Simulation summary

In experiments on BFe (Pnma), a = 5.51, b = 2.95, c = 4.06 Å (powder, room-temperature XRD, on the paper's own axes). In experiments on unstrained BFe (Pnma), the density is 6.75 g/cm³. DFT (PBE) predicts that β-BFe ((100) in-plane biaxial strain of +2.4%) has a lattice constant a of 5.257 Å, a lattice constant b of 3.019 Å, a lattice constant c of 4.090 Å, a density of 6.821 g/cm³, a mean distance to the nearest neighbour of 1.979 Å and a shortest distance from Fe to its first shell of neighbours of 2.131 Å.
DFT (PBE) predicts that Mo3RuNi2Si3 [P3m1] (+1% biaxial strain in the (0001) plane) has a lattice constant a of 3.995 Å, a lattice constant c of 10.02 Å, a density of 7.082 g/cm³, a mean distance to the nearest neighbour of 2.414 Å, a shortest distance from Ru to its first shell of neighbours of 2.446 Å and a longest distance from Ru to its first shell of neighbours of 2.558 Å.